Calculated properties

When gallium-doped GeO₂ with a dopant concentration of 10^15 cm⁻³, annealed at 430 °C after growth at 800 °C, an anion share of 1 and a hydrogen partial pressure of 10^−0.3 bar is calculated with VASP (PBEsol with hybrid band edges) (remark: hydrogen from H2 or its compound with the anion, whichever gives it the lower chemical potential), the Fermi level EF at room temperature is 0.657 eV, the EA − EV is 0.178 eV, the common logarithm of the compensating charge per cubic centimetre is 15, the base-10 logarithm of the equilibrium solubility in cm⁻³ is 18.14 and the μ − μ_sat is -1.33 eV.
When CsCl3 [Pnma] is calculated with r²SCAN+rVV10, the crystal density is 3.04 g/cm3, the formation energy with respect to competing phases is -21 meV/atom and the cohesive energy Ec is 2.51 eV per atom.
We ran r²SCAN+rVV10 on monoclinic La₃SbSe₃ [Cc, monoclinic] and found that its atomic volume is 28.1 A^3/atom.
When orthorhombic rubidium germanium iodide [Pna2₁, orthorhombic] is calculated with r²SCAN+rVV10, the atomic volume is 40.6 A^3/atom. When RbGeI3 (Pm-3m) is measured, the volume is 43.07 Å³/atom (diffraction).
We ran r²SCAN on BaRh2B2 [I4/mmm] and found that its crystal density is 6.93 g/cm3, its formation energy with respect to competing phases is -44 meV/atom, its cohesive energy Ec is 5.64 eV per atom and its density of states at the Fermi level is 0.22 per eV per atom.
We ran r²SCAN on fcc elemental silver and found that its crystal density is 10.36 g/cm3, its formation energy with respect to competing phases is 2 meV/atom, its cohesive energy Ec is 2.87 eV per atom and its density of states at the Fermi level is 0.26 per eV per atom. As measured, it has a density of 10.49 g/cm³ (at STP) and a cohesive energy of 2.95 eV per atom (fcc).
We ran r²SCAN+rVV10 on LaTaO2F4 [C2/m] and found that its net magnetization is 0.00 Bohr magnetons per atom.
When monoclinic Cs₂Ag₃Te₂F [C2/m, monoclinic] is calculated with r²SCAN+rVV10, the net magnetization is 0.00 Bohr magnetons per atom.
We ran HSE (33% exact exchange) defect energies in mass action on CuI–CuBr alloy (10% CuBr) doped with S to 10^15 cm⁻³ and grown at 200 °C at anion share 0.68 (remark: an upper limit) and found that its common logarithm of the compensating charge per cubic centimetre is 12.
When Ge with 15% Si, doped with 10^19.8 cm⁻³ Ga, grown at 575 °C is calculated with HSE (25% exact exchange in Si, 33% in Ge) defect energies with mass action (remark: an upper limit), the common logarithm of the compensating charge per cubic centimetre is 12.
We ran r²SCAN on the (10-10) surface of Zr5Ga4 [P63/mcm] and found that its work function Φ is 4.52 eV.
We ran r²SCAN+rVV10 on tetragonal YPaO₄ [I4₁/amd, tetragonal] and found that its net magnetization is 0.00 Bohr magnetons per atom.